* Mg3BN3 in P4/mmm: DFT-LDA theoretical min. direct gap 0.442 eV
* tetragonal CoNi2Ga3 in P4/mmm, external pressure of 2 GPa: OFR2 DOS within ~0.2 eV of EF 0.510 states/eV per atom
* Ag3CuCl4 in I-42m: DFT (PBEsol) lattice parameter a 5.739 angstrom, unit-cell edge length c 11.42 angstrom, D_calc 4.670 g/cm^3, mean nearest-neighbor separation 2.386 angstrom
* CaGeF6 in R-3: HSEsol+SOC volume 15.5 Å³/atom
* Pd, +0.75% equibiaxial strain in (111): MEAM (force field) E(ε) − E(0) 1.409 meV/atom, average in-plane normal stress (+ tensile, − compressive) 1.995 GPa
* monoclinic ordered AgGaS1.5Te0.5 in C2, +1.5% equibiaxial strain in (010): HSE06 hybrid DFT maximum first-shell bond length around silver 2.785 angstrom, strain perpendicular to the (010) plane -1.839 %
* monoclinic CsZnAs in C2/m: PET-MAD-S 1.6+D3(BJ) (machine-learned potential) lowest optical-branch frequency at the BZ center (negative for an imaginary mode) 37.65 cm-1
* orthorhombic Ga2AlBP4 in Amm2, under uniaxial strain of -4.5% in the [010] direction: DFT-LDA theoretical band gap 0.43 eV
* W4CuGa in I422: r2SCAN-L DOS within ~0.2 eV of EF 0.556 states/eV per atom
* SrCaMgS3 in C2/c: CAM-B3LYP ΘD (elastic) 412.9 K
* tetragonal LaRh2B2O in I4/mmm, shear strain of +3% between the [110] and [001] directions: r2SCAN meta-GGA (remark: without LO-TO splitting) ω_max(Γ) 607 cm-1
* CdI2-type NiO2, +1.6% [1-100] uniaxial strain, lateral dimensions fixed: rVV10 (remark: doubtful: it relaxed to a cell whose proportions differ from the given one's by over 8%) E(ε) − E(0) 2.426 meV/atom, uniaxial stress σ (positive in tension) 5.183 GPa
* orthorhombic Ta3W5 in Pmm2: DFT (PBEsol) E_form 0.04 eV per atom
* tetragonal BaEu4Mg in P4/mmm: DFT (PBEsol) magnetization M 5.06 μB/atom
* V2Al in Cmcm, +3% biaxial strain in the (010) plane: r2SCAN meta-GGA lattice parameter a 4.378 angstrom, b 9.034 angstrom, unit-cell edge length c 4.286 angstrom, D_calc 5.049 g/cm^3, mean nearest-neighbor separation 2.574 angstrom, shortest center-to-vertex distance in the V coordination polyhedron 2.555 angstrom
* CdCN2 in I-4m2: rev-vdW-DF2 volume 17.1 Å³/atom [observed: CdCN2 (R-3m): volume 13.10 Å³/atom (diffraction)]